S1 Ti1 (P63/mmc, No. 194) by DFT (PBEsol) => ρ 4.647 g/cc, average nearest-neighbor distance ⟨dNN⟩ 2.449 Å, cell length a 3.208 Å, unit cell dimension c 6.409 Å, shortest Ti–X distance (X any atom) 2.449 Å; vs expt.: density 4.46 g/cm³ (hexagonal, theoretical density), a = 3.305, c = 6.36 Å
Mo1 Se1 Te1, isolated sheet, +1.5% in-plane biaxial strain by DFT (PBEsol) => WF 4.7 eV
SiGe (C2/c) by r2SCAN meta-GGA => cell length a 9.581 Å, b-axis length 6.800 Å, unit cell dimension c 6.787 Å, ρ 4.263 g/cc, average nearest-neighbor distance ⟨dNN⟩ 2.372 Å, conventional unit-cell parameter β 134.8 °
Co3Ni2Si10 (Immm), -2% biaxial strain in the (001) plane by r2SCAN meta-GGA => calculated band gap 0.0 eV